We ran PBEsol + spin-orbit coupling on V₆SnSb [Pm3̄] and found that its energy of the highest-frequency phonon mode is 34 meV. When Ca2Ge7O16 [P-4b2] (at 600 K) is calculated with r²SCAN, the single-grain lattice thermal conductivity κl (a axis, 100 nm grain) is 1.2 W/m·K, the lattice contribution to the thermal conductivity along b within one grain of size 100 nm is 1.2 W/m·K and the κL along c in a single 100 nm grain is 2.3 W/m·K. When alpha-boron is calculated with r2SCAN + spin-orbit coupling, the undoped Seebeck coefficient α at 900 K (scattering rate ∝ DOS) is 885 μV K⁻¹. When Co2(OH)3Cl [C2/m] is calculated with r2SCAN+U, the cv at 298 K is 0.712 J/(g K). We ran r2SCAN and r2SCAN+rVV10 on AgIn₃Te₄ [P4̄m2] (remark: has imaginary modes) and found that its electronic dielectric constant is 9.87, its n is 3.14, its birefringence magnitude is 0.525, its reflectivity below the band gap is 0.267, its electronic contribution to the polarizability is 53.2 Å³ per formula unit and its wavenumber of the highest-lying longitudinal polar phonon is 186 1/cm. We ran r2SCAN + spin-orbit coupling on CB electrons in orthorhombic zinc silicon nitride and found that its maximum S²σ/τ at 300 K is 2.4 ×10¹⁰ W/(m K² s), its maximum S²σ/τ at 600 K is 6.6 ×10¹⁰ W/(m K² s) and its maximum S²σ/τ at 900 K is 12 ×10¹⁰ W/(m K² s). When CB electrons in YAuGe [P6₃mc] is calculated with r2SCAN + spin-orbit coupling (remark: The undoped crystal's own electrons and holes change the coefficient by 10 μV/K or more up to 10²¹ per cm³ at 300 K, up to 10²¹ at 600 K and up to 10²¹ at 900 K, and the second set's often at heavier doping and lower temperature too. Those values hang on the overlap, and on giving electrons and holes the same relaxation time. r2SCAN can close a real gap. HSE06 gives these bands no gap), the maximum S²σ/τ at 300 K is 19 ×10¹⁰ W/(m K² s), the maximum S²σ/τ at 600 K is 29 ×10¹⁰ W/(m K² s) and the maximum S²σ/τ at 900 K is 25 ×10¹⁰ W/(m K² s). We ran r²SCAN on AgMg₃(CO₃)₄ [C2] (remark: without LO-TO splitting) and found that its highest phonon wavenumber at q = 0 (without LO–TO splitting) is 1547 1/cm. We ran r2SCAN+U on V₂SiO₄ [Pnma] (at 600 K) and found that its lattice component of thermal conductivity (κl) is 9.0 W/m·K, its kL (no isotope scattering) is 9.0 W/m·K, its phonon thermal conductivity for a grain size of 100 nm is 6.2 W/m·K, its thermal diffusivity α (lattice only) is 2.7 mm²/s, its isochoric volumetric heat capacity is 3.34 MJ/(m³ K) and its specific-heat-weighted anharmonic phonon linewidth in percent of frequency is 1.7. We ran r²SCAN on Mg3Nb2O8 [Cmce] and found that its static dielectric constant is 8.5. We ran r2SCAN+rVV10 and r2SCAN on β-SeO2 [Pmc21] and found that its Froehlich coupling parameter of the electron polaron is 2.45, its e⁻ polaron binding energy is 159 meV, its αh is 3.54, its polaron binding energy Ep (holes) is 239 meV, its effective mass of the hole polaron is 6.3 m_0 and its mean polar LO phonon energy is 64 meV. When holes in CsAuSe3 [C2/c] is calculated with HSE06 + spin-orbit coupling, the thermoelectric power at 600 K and a carrier density of 1e+18 cm⁻³ is 626 μV K⁻¹, the thermoelectric power at 600 K and a carrier density of 1e+19 cm⁻³ is 429 μV K⁻¹, the thermoelectric power at 600 K and a carrier density of 1e+20 cm⁻³ is 243 μV K⁻¹ and the thermoelectric power at 600 K and a carrier density of 1e+21 cm⁻³ is 112 μV K⁻¹. When strontium zinc oxysulfide [P6₃mc] is calculated with r²SCAN (remark: signs depend on the cell's orientation), the piezoelectric polarisation per unit strain, e15 is 0.43 C/m², the piezoelectric polarisation per unit strain, e31 is 0.43 C/m² and the piezoelectric polarisation per unit strain, e33 is -0.35 C/m². When La₃AgGeTe₇ [P6₃] (at 600 K) is calculated with r2SCAN+rVV10, the cubic force at classical thermal amplitudes (% of harmonic) is 27, the % of heat-carrying phonon scattering from 4ph processes is 10 and the coherences' conductivity κC as a percentage of total lattice thermal conductivity is 30. When NaHoSe₂ [R3̄m] (at 600 K) is calculated with r2SCAN+rVV10, the median velocity of phonons carrying heat along the best-conducting direction is 1.4 km s⁻¹ and the median relaxation time of heat-carrying phonons along the highest-κ direction is 5.4 ps. When CB electrons in Ag₂ZnSnTeS₃ [Cm] is calculated with r2SCAN + spin-orbit coupling (remark: The undoped crystal's own electrons and holes change the coefficient by 10 μV/K or more up to 10¹⁸ per cm³ at 600 K and up to 10¹⁹ at 900 K, and the second set's often at heavier doping and lower temperature too. Those values hang on the gap, and on giving electrons and holes the same relaxation time. r2SCAN usually makes a gap too narrow. HSE06 gives these bands a gap of 0.89 eV), the thermoelectric power at 900 K and a carrier density of 1e+18 cm⁻³ is -121 μV K⁻¹, the thermoelectric power at 900 K and a carrier density of 1e+19 cm⁻³ is -166 μV K⁻¹ and the thermoelectric power at 900 K and a carrier density of 1e+20 cm⁻³ is -117 μV K⁻¹. When hole carriers in BaTl₂ [P6₃/mmc] is calculated with r2SCAN + spin-orbit coupling (remark: The undoped crystal's own electrons and holes change the coefficient by 10 μV/K or more up to 10²⁰ per cm³ at 300 K, up to 10²⁰ at 600 K and up to 10²¹ at 900 K, and the second set's often at heavier doping and lower temperature too. Those values, of which some even have their sign reversed, hang on the overlap, and on giving electrons and holes the same relaxation time. r2SCAN can close a real gap. HSE06 gives these bands no gap), the maximum S²σ/τ at 300 K is 1.4 ×10¹⁰ W/(m K² s), the maximum S²σ/τ at 600 K is 3.4 ×10¹⁰ W/(m K² s) and the maximum S²σ/τ at 900 K is 4.3 ×10¹⁰ W/(m K² s). When CB electrons in Ba₂BiSbS₅ [Cmc2₁] is calculated with HSE06 + spin-orbit coupling, the thermoelectric power at 300 K and a carrier density of 1e+18 cm⁻³ is -328 μV K⁻¹, the thermoelectric power at 300 K and a carrier density of 1e+19 cm⁻³ is -224 μV K⁻¹, the thermoelectric power at 300 K and a carrier density of 1e+20 cm⁻³ is -78 μV K⁻¹ and the thermoelectric power at 300 K and a carrier density of 1e+21 cm⁻³ is -35 μV K⁻¹. When hole carriers in C₂H₆BaN₈O₄ [C2/c] is calculated with r2SCAN + spin-orbit coupling (remark: The holes are so heavy that they may hop rather than move in bands, which the calculation assumes), the thermoelectric power at 300 K and a carrier density of 1e+18 cm⁻³ is 712 μV K⁻¹, the thermoelectric power at 300 K and a carrier density of 1e+19 cm⁻³ is 513 μV K⁻¹, the thermoelectric power at 300 K and a carrier density of 1e+20 cm⁻³ is 316 μV K⁻¹ and the thermoelectric power at 300 K and a carrier density of 1e+21 cm⁻³ is 130 μV K⁻¹. We ran r²SCAN on EuAgSeF [P4/nmm] and found that its magnetization M is 1.75 μB/atom. We ran r²SCAN on Ba₂Zn₃As₂O₂ [I4/mmm] (remark: has imaginary modes) and found that its most imaginary phonon frequency is -259 1/cm, its highest lattice vibrational frequency is 494 1/cm and its highest LO phonon frequency at Γ is 409 1/cm. When CB electrons in ordered W₀.₅Mo₀.₅O₃ [R3m] is calculated with HSE06 + spin-orbit coupling, the maximum S²σ/τ at 300 K is 9.7 ×10¹⁰ W/(m K² s), the maximum S²σ/τ at 600 K is 36 ×10¹⁰ W/(m K² s) and the maximum S²σ/τ at 900 K is 66 ×10¹⁰ W/(m K² s). We ran r2SCAN+rVV10 on AgCN₄H₄ [P1̄] (remark: without LO-TO splitting) and found that its highest phonon wavenumber at q = 0 (without LO–TO splitting) is 3468 1/cm. When Ba₂RhNbO₆ [Fm3̄m] is calculated with r²SCAN, the computed minimum direct band gap is 1.37 eV. When CaScO(BO₃) [Pnma] is calculated with r²SCAN, the cell volume per atom is 11.5 Å3/atom. As measured, it has a volume of 11.65 Å³/atom (296 K, diffraction). We ran r²SCAN on NdP₅ [P2₁/m] (at 600 K) and found that its cutoff frequency for 50% of the phonon heat transport is 53 1/cm and its cutoff frequency for 90% of the phonon heat transport is 138 1/cm. We ran r²SCAN on BaY₂Si₂O₇F₂ [P1̄] and found that its F_vib including zero-point energy at 50 K is 74 meV/atom, its F_vib including zero-point energy at 100 K is 73 meV/atom, its F_vib including zero-point energy at 200 K is 63 meV/atom, its F_vib including zero-point energy at 298 K is 47 meV/atom, its F_vib including zero-point energy at 600 K is -37 meV/atom and its F_vib including zero-point energy at 1000 K is -203 meV/atom. We ran r²SCAN on Cu3TaSe2S2 [Cmm2] and found that its highest lattice vibrational frequency is 415 1/cm, its highest LO phonon frequency at Γ is 415 1/cm, its phonon band centre is 179 1/cm, its TD derived from the average phonon frequency is 343 K, its largest phonon band gap is 111 1/cm and its zero-point vibrational energy is 33.3 meV/atom. We ran HSE06 + spin-orbit coupling on tantalum tetratelluride [P4/mcc] and found that its intrinsic a-axis conductivity normalised by the relaxation time τ at 300 K is 81 ×10¹⁸ per Ω m s, its intrinsic a-axis conductivity normalised by the relaxation time τ at 600 K is 81 ×10¹⁸ per Ω m s, its intrinsic a-axis conductivity normalised by the relaxation time τ at 900 K is 82 ×10¹⁸ per Ω m s, its undoped electrical conductivity over relaxation time along the c axis at 300 K is 220 ×10¹⁸ per Ω m s, its undoped electrical conductivity over relaxation time along the c axis at 600 K is 220 ×10¹⁸ per Ω m s and its undoped electrical conductivity over relaxation time along the c axis at 900 K is 210 ×10¹⁸ per Ω m s. When ordered Hg₀.₂₅Cd₀.₇₅Te [P4̄m2] is calculated with r2SCAN+rVV10, the √⟨u²⟩ per Cartesian component for Hg at 0 K is 0.049 angstrom, the √⟨u²⟩ per Cartesian component for Cd at 0 K is 0.049 angstrom and the √⟨u²⟩ per Cartesian component for Te at 0 K is 0.043 angstrom. When yttrium metaborate [Ibam] is calculated with r²SCAN, the frequency ω of the strongest infrared-active mode is 1380 1/cm, the infrared intensity IIR of the strongest IR-active phonon is 2265 km/mol, the summed IR intensity ΣI_IR is 10053 km/mol and the wavenumber of the highest-lying longitudinal polar phonon is 1544 1/cm. We ran r²SCAN on ordered Ba₀.₂₅Sr₀.₇₅O [Pm3̄m] and found that its cv at 298 K is 0.392 J/(g K).